compound & symmetry & system & theory & cell volume per atom [A^3/atom] & measured \\
\hline
davemaoite (calcium metasilicate) & No. 221 & -2.25% (001) biaxial strain & WC & 9.0 & unstrained CaSiO3 (P-1): volume = 12.56 Å³/atom (diffraction) \\
hexagonal PbNi$_2$Y & No. 194 & - & GGA-PBEsol & 17.7 & - \\